DFT results

- AuCo2Sn (P-6m2), spins ferromagnetic: DFT (PBE) (remark: doubtful: it includes the strain energy of another functional's geometry) heat of formation 0.35 eV/atom
- MgZnO2 (P3m1, No. 156), -1% biaxial strain in the (0001) plane: PBE+D3 average volume per atom 12.0 Å3/atom
- RuNi (P4/nmm): PET-OMat-S (machine-learned potential) heat of formation 0.11 eV/atom
- W2Mo2S3Te5 (Pm, No. 6), -3.6% biaxial strain in the (001) plane: rev-vdW-DF2 a-axis length 5.650 Å, b-axis lattice constant 3.266 Å, lattice constant c 13.83 Å, crystallographic density Dx 8.416 g/cm^3, average nearest-neighbor distance 2.582 Å, shortest center-to-vertex distance in the Te coordination polyhedron 2.690 Å
- indium monophosphide, +2% biaxial strain in the (001) plane: GFN1-xTB (tight binding) average volume per atom 27.1 Å3/atom; vs expt.: unstrained InP (F-43m): volume = 25.27 Å³/atom (diffraction)
- PdFe3 (Cmmm, No. 65): LAK average DOS within approximately ±0.2 eV of the Fermi level 0.725 states/eV per atom, average band velocity magnitude at EF 3.575 10⁵ m/s, spin polarization near the Fermi level -65.65 %, max. atomic spin moment ms 3.017 μ_B
- diopside (CaMgSi2O6) (C2/c), -2% biaxial strain in the (001) plane: HSE06@PBE calculated direct gap Eg,dir 7.449 eV
- YPaO4 (I4_1/amd, No. 141): r²SCAN+D3(BJ) hole effective mass mh* harmonically averaged over directions 1.116 mₑ
- Li2CdPb (Fm-3m, No. 225), on the lattice of Li2MgPb: DFT (PBEsol) min. optical phonon freq. at Γ (imag. as negative) 72.08 cm^-1
- AuCr2FeO4 (C2/m, No. 12): hybrid DFT (HSE06) net magnetic moment μ 1.13 μ_B/atom
- wurtzite ZnO (P63mc): MACE-MPA-0 (machine-learned potential) bulk modulus B 131 GPa; vs expt.: bulk modulus = 142.6 GPa (zincite, single crystal, 298 K, adiabatic, constant electric field)
- SnSi5 (C2/m, No. 12): DFT (PBEsol) a-axis length 17.36 Å, b-axis lattice constant 3.962 Å, lattice constant c 7.933 Å, crystallographic density Dx 3.240 g/cm^3, average nearest-neighbor distance 2.384 Å, conventional unit-cell parameter β 103.2 deg
- lead(II) zirconate (P4mm, No. 99), -0.75% biaxial strain in the (001) plane: DFT (LDA) calculated direct gap Eg,dir 2.563 eV
- WMoSe3Te (P3m1, No. 156), +1.6% biaxial strain in the (0001) plane: rev-vdW-DF2 strain perpendicular to the (0001) plane -0.739 %
- Ruddlesden-Popper Sr2ZrO4 (I4/mmm), +0.8% biaxial strain in the (001) plane: HSE06@PBE calculated electronic band gap 5.05 eV
- CuGaO2 (R3m): LDA+U average DOS within approximately ±0.2 eV of the Fermi level 0.310 states/eV per atom, average band velocity magnitude at EF 1.828 10⁵ m/s
- orthorhombic thallium monoiodide: PET-OMAD-S (machine-learned potential) (remark: doubtful: it includes the strain energy of another functional's geometry) heat of formation -0.70 eV/atom; vs expt.: formation enthalpy = -29.7 kcal/mol (298 K)
- BaCrS2 (P4/nmm, No. 129): DFT (PBEsol) crystallographic density Dx 4.560 g/cm^3, average nearest-neighbor distance 2.544 Å, a-axis length 4.539 Å, lattice constant c 8.958 Å, mean distance between the chromium site and the 5 closest atoms 2.389 Å
- cubic lanthanum aluminium oxide (Pm-3m, No. 221), +1.5% biaxial strain in the (111) plane: PET-MAD-S 1.6 (machine-learned potential) average volume per atom 11.0 Å3/atom; vs expt.: unstrained LaAlO3 (Pm-3m): volume = 11.11 Å³/atom (diffraction)
- RbCdSb (P4/nmm, No. 129): DFT (LDA) min. optical phonon freq. at Γ (imag. as negative) 36.55 cm^-1
- KYTi2O6 (P4/mmm, No. 123): DFT (LDA) hole effective mass mh* harmonically averaged over directions 1.378 mₑ
- LiGeTaO5 (C2/c, No. 15), +2.4% uniaxial strain along [010]: DFT (PBEsol) (remark: doubtful) electron effective mass m* 1.04 mₑ
- 3C-carborundum (F-43m, No. 216), +3.6% uniaxial strain along [110], other dimensions held: DFT (r2SCAN) average nearest-neighbor distance 1.892 Å, shortest center-to-vertex distance in the Si coordination polyhedron 1.892 Å, distance from Si to its farthest first-shell neighbor 1.925 Å
- GaAlN2 (P3m1), P3m1 order with 33% unlike pairs: PET-OMAD-S (machine-learned potential) average volume per atom 10.9 Å3/atom
- WMoSSe3 (P3m1, No. 156), -1% biaxial strain in the (0001) plane: PBE+D3(BJ) strain perpendicular to the (0001) plane 0.393 %
- BaPbZr2O6 (P4/mmm, No. 123), +3% uniaxial strain along [110]: DFT (PBE) electron effective mass m* 0.47 mₑ
- O3-potassium chromium disulfide, spins ferromagnetic: PBEsol+U net magnetic moment μ 0.75 μ_B/atom
- BaGe2P2 (I4/mmm, No. 139): RPBE (remark: doubtful: it includes the strain energy of another functional's geometry) heat of formation -0.23 eV/atom
- BaAlSiH (P3m1, No. 156), -1.6% biaxial strain in the (0001) plane: DFT (PBE) ⟨σ∥⟩ (tension positive) -2.396 GPa
- Hg5Se2Te3 (C2, No. 5), +3% biaxial strain in the (001) plane: DFT (PBE) average volume per atom 35.2 Å3/atom
- TaNbN2 (P-6m2): PET-OMat-S (machine-learned potential) min. optical phonon freq. at Γ (imag. as negative) 103.4 cm^-1
- Li2TaNbO6 (C2, No. 5): GW (G0W0@PBEsol) calculated electronic band gap 5.63 eV